Computed values

| formula | space group | method | V/N [A^3/atom] | experimental value |
|---|---|---|---|---|
| Bi₂CuTiCs | #119 | PBE | 32.5 | - |
| Li2PdPt | Pnma | r²SCAN+rVV10 | 13.5 | - |
| HgK₂O₂ | #139 | r²SCAN+rVV10 | 20.6 | volume = 21.47 Å³/atom (diffraction) |
| Ba₂InTaO₆ (barium indium tantalate) | #225 | r²SCAN | 14.3 | - |
| NaLuSe2 | R-3m | r²SCAN+rVV10 | 24.1 | - |
| HgP4 | P2/m | r²SCAN+rVV10 | 23.1 | - |
| Cu₂PtNiSr₄ | #187 | r²SCAN | 31.2 | - |
| Y(CO3)(OH) | Fdd2 | r²SCAN | 10.4 | - |
| Ge4HBr3·2H2O | P1 | r²SCAN+rVV10 | 18.6 | - |
| GaZnMg | #187 | r²SCAN | 17.5 | - |
| LiAlC₂N₄ | #15 | r²SCAN | 9.9 | - |
| KTh2Nb3O12 | C2/c | r²SCAN | 13.9 | - |
| BiInTe3 | P21/m | r²SCAN+rVV10 | 33.2 | - |
| SiSeS | I212121 | HSE06 | 24.6 | - |
| PdGe₂S₂ | #148 | r²SCAN | 20.3 | - |
| Sn₂MnF₆ | #42 | r²SCAN+rVV10 | 14.5 | - |